Benchmark for Ga (C2/c)

Band gap. Experiment gives 0 eV (β, a metal, no gap). Calculations give 0.00 eV with DFT-r2SCAN, 0.00 eV with DFT-PBEsol, 0.00 eV with DFT-PBE and 0.00 eV with WC.

Density. Experiment gives 6.22 g/cm³ (β, 256.85 K, at the melting point). Calculations give 6.038 g/cm³ with DFT-PBE and 6.38 g/cm³ with DFT-r2SCAN.

Volume. Measurements give 18.54 Å³/atom (248 K, diffraction). Calculations give 18.14 Å³/atom with DFT-r2SCAN, 19.18 Å³/atom with DFT-PBE and 18.18 Å³/atom with DFT-PBEsol.